GW (G₀W₀@HSE06) predicts that bromellite (BeO) (+2% uniaxial deformation along [1-100]) has a computed band-gap energy of 11.04 eV. Experiment gives unstrained BeO (P63mc) a band gap of 10.5 eV (300 K, average over anisotropy).

HSE06 gives PbSnRh10 [C2/m] (-1% uniaxial deformation along [100]) a computed band-gap energy of 0.00 eV.

GGA-PBEsol gives FeSc3O [Pm-3m] (biaxially strained by -1% in the (111) plane) (remark: without LO-TO splitting) a highest Γ-point phonon frequency of 513 cm⁻¹.

r²SCAN predicts that Pb6Se2S3 [C2] has an atomic volume of 28.9 Å^3/atom.

GGA-PBEsol gives Ca8BaP6 [R-3] a crystal density of 2.630 g/cm3, an average nearest-neighbour interatomic distance of 2.849 angstrom, a lattice parameter along the a axis of 8.089 angstrom, a c-axis lattice parameter of 21.52 angstrom and an average distance from P to its 7 nearest neighbors of 2.997 angstrom.

GGA-PBEsol gives VS [Cm] an atomic volume of 13.5 Å^3/atom. Experiment gives VS (P63/mmc) a volume of 14.21 Å³/atom (diffraction).

r²SCAN predicts that Sr2RuGa [R3m] (at 1.5 GPa) has an average DOS within approximately ±0.2 eV of the Fermi level of 0.810 states/eV per atom and a Fermi velocity averaged over the Fermi surface of 3.708 10⁵ m/s.

OFR2 predicts that Ir2Hf [Cmmm] (remark: doubtful: it includes the strain energy of another functional's geometry) has a formation energy from the elements of -0.90 eV atom⁻¹.

BEEF-vdW gives NbLuO4 [F-43m] a min. optical phonon freq. at Γ (imag. as negative) of 49.08 cm⁻¹.

r²SCAN gives CuAg [Amm2] an average DOS within approximately ±0.2 eV of the Fermi level of 0.313 states/eV per atom.

PET-OMat-S (machine-learned potential) gives NiPt2Nb [I-4m2] a Hill-averaged shear modulus GH of 87.97 GPa, a Young's modulus (Voigt–Reuss–Hill average) of 234.2 GPa, a second-order elastic constant C11 of 306.7 GPa, a second-order elastic constant C12 of 204.7 GPa, a second-order elastic constant C13 of 184.9 GPa and a second-order elastic constant C33 of 319.7 GPa.

HISS gives Ti2NbC2 [C2/c] an average DOS within approximately ±0.2 eV of the Fermi level of 0.343 states/eV per atom.